Computed values

Within MACE-MPA-0 (machine-learned potential), Li8Cd4SnPd3 (space group Pm-3m) is found to have a formation energy per atom of -0.36 eV atom⁻¹.

In2GaAlAs2P2 (space group Pmm2) was studied in DFT (PBE), where its density ρ equals 4.482 g/cm3, its nearest-neighbor distance averaged over all atoms equals 2.479 Å, its lattice constant a equals 4.111 Å, its b equals 8.277 Å, its lattice constant c equals 5.859 Å and its mean As–neighbor distance (4 nearest neighbors) equals 2.562 Å.

A neutral Te monovacancy in ordered MoSe1.5Te0.5 (space group P-3m1) (cell size N_atoms = 36) was studied in HSE06@PBE (remark: doubtful), where its calculated width of the largest electronic gap close to EF equals 0.699 eV. Experiment gives MoSe1.5Te0.5 (alloy, P63/mmc) an optical gap of 1.42 eV (1 layer, photoluminescence peak).

In3NAsSb (space group Cm) was studied in DFT (r2SCAN), where its electronic DOS in a window of about ±0.4 eV centered on the Fermi energy equals 0.153 states/eV per atom.